Computed values

Within mBEEF, Hf2FeCo6 (space group C2/m) (+3% biaxial strain in the (010) plane) is found to have a net magnetic moment μ of 1.15 Bohr magnetons per atom.
rhombohedral MgSn2P2 (space group R-3m) was studied in DFT-HSE06, where its lowest optical phonon frequency at Γ (imaginary shown as negative) equals 73.93 cm-1.
Within DFT-r2SCAN, cubic YWF6 (space group Fm-3m) (+1% equibiaxial strain in (001), other strain components zero) is found to have an average nearest-neighbor distance of 2.068 Å, a shortest Y–X distance (X in the first shell) of 2.174 Å and a distance from yttrium to the furthest atom in its first coordination sphere of 2.197 Å.
MgZnGa2Al2O8 (space group Imm2) (-0.5% biaxial strain in the (001) plane) was studied in DFT-HSE06, where its V/N equals 9.9 Å^3/atom.
tetragonal Y2Co5P2 (space group P4/mmm) ((001) in-plane biaxial strain of -1.5%) was studied in DFT-PBEsol, where its (001) out-of-plane strain equals 1.443 %.
triclinic C28H12F4N4O2S2 (space group P-1) (1 GPa) was studied in HSE06+D3, where its distance from fluorine to the furthest atom in its first coordination sphere equals 1.329 Å and its ΔV/V equals -6.866 %.
Within DFT-r2SCAN, tetragonal Cu3Sn2Sb (space group P4/mmm) is found to have a cell parameter a of 3.143 Å, a c lattice constant of 11.31 Å, a density of 8.168 g/cc and an average nearest-neighbor distance of 2.910 Å.
hexagonal SnS (space group P-6m2) was studied in PBEsol+SOC, where its electronic density of states near the Fermi level (within about 0.2 eV) equals 0.272 states/eV per atom.
AgGaO2 (space group Pna21) (+1% biaxial strain in the (100) plane) was studied in DFT-r2SCAN, where its CBM effective mass equals 0.22 m_e.
Within DFT-r2SCAN, trigonal Ag2Cu7 (space group P-31m) (same cell size and shape as Ni2Cu7) is found to have a compression modulus of 284 GPa.
Within PET-MAD-S 1.6 (machine-learned potential), TiNi6Ga (space group P4/mmm) (+3.6% shear strain between [100] and [001]) is found to have a strain energy of 5.637 meV/atom and a shearing stress (τ) of 4.531 GPa.
Within DFT-r2SCAN, kyanite (Al2SiO5) (uniaxial strain ∥ [010]: -1.5%) is found to have a hole effective mass (harmonic mean over directions) of 2.248 m_e, a strain energy of 2.399 meV/atom and a tension-positive uniaxial stress of -5.225 GPa.
hexagonal Mg2ZnBN3 (space group P6_3/mmc) ((0001) in-plane biaxial strain of -2.25%) was studied in DFT (LDA), where its CBM effective mass equals 0.25 m_e.
tetragonal RhIn3 (space group P4_2/mnm) was studied in DFT-r2SCAN, where its electronic density of states near the Fermi level (within about 0.4 eV) equals 0.308 states/eV per atom.
Within DFT-PBEsol, hexagonal TiCoGe (space group P6_3mc) is found to have a formation energy of -0.64 eV per atom.
monoclinic ZrTiPd2Si4 (space group Pm) was studied in WC (remark: doubtful: it includes the strain energy of another functional's geometry), where its formation energy equals -0.56 eV per atom.
Within PET-OMAD-S (machine-learned potential), Sc2PdSi2 (space group C2/m) is found to have a V/N of 16.9 Å^3/atom.
Within DFT-r2SCAN, tetragonal V4FeSe4 (space group I4/m) (same cell size and shape as V4FeS4) is found to have a calculated E_gap of 0.00 eV.
Within HSE06+D3(BJ), triclinic C14H14N4O6 (space group P-1) is found to have a calculated min. direct gap of 3.534 eV.
Within DFT-PBEsol, La2CoIr3B4C2 (space group P-4m2) is found to have a calculated E_gap of 0.00 eV.
Within MACE-MPA-0 (machine-learned potential), LiTa3O8 (space group P21/c) (remark: without LO-TO splitting) is found to have a highest-frequency Γ mode without LO–TO splitting of 900 cm-1.
SrIn2O4 (space group Ama2) (-0.75% biaxial strain in the (001) plane) was studied in DFT-HSE06, where its calculated E_gap equals 2.79 eV. In the lab, unstrained SrIn2O4 (orthorhombic, Pnma) shows a band gap of 3.67 eV (powder, diffuse reflectance).
Within PBEsol+DMFT, triclinic FeGe2F6 (space group P-1) is found to have a calculated E_gap of 2.81 eV.
Within DFT-PBEsol, tetragonal Ti8AgAuAl6 (space group I4/mmm) is found to have an electronic density of states near the Fermi level (within about 0.4 eV) of 0.907 states/eV per atom.
bct Sn (space group I4/mmm) was studied in DFT-r2SCAN, where its V/N equals 27.1 Å^3/atom. Measurements on Sn (I4/mmm) find a volume of 29.51 Å³/atom (diffraction).
cubic SrTiO3 ([001], [110] shear strain component = +4.5%) was studied in DFT-PBEsol, where its optical absorption threshold at 10 per micron equals 2.583 eV, its n at 589 nm equals 2.927, its optical extinction coefficient at a wavelength of 589 nm equals 0.051 and its n at 193 nm equals 1.939. Measurements on unstrained SrTiO3 (Pm-3m) find a refractive index of 2.49.
Within SevenNet-0 (machine-learned potential), Li3MgV2Pd18 (space group I4mm) is found to have a compression modulus of 130 GPa.
Within DFT-r2SCAN, orthorhombic Cr2ZrTi2CO4 (space group Imm2) (remark: doubtful) is found to have an electronic density of states near the Fermi level (within about 0.2 eV) of 0.414 states/eV per atom, a spin polarization near the Fermi level of 1.52 % and a largest single-site spin moment (m_max) of 3.148 Bohr magnetons.
scheelite-type KTcO4 ((001) in-plane biaxial strain of +1.6%) was studied in rSCAN, where its strain energy equals 0.729 meV/atom and its mean biaxial stress (tension positive) equals 0.628 GPa.
Within DFT-PBEsol, monoclinic Ge6Se5Te (space group C2/m) ((010) in-plane biaxial strain of -2%) is found to have a V/N of 21.5 Å^3/atom.
Within DFT-r2SCAN, tetragonal Ba6Bi3N2 (space group I4/mmm) is found to have a calculated E_gap of 0.00 eV.
In2Ga2SeTe3 (space group R3m) was studied in N12 (remark: doubtful: it includes the strain energy of another functional's geometry), where its formation energy equals -0.19 eV per atom.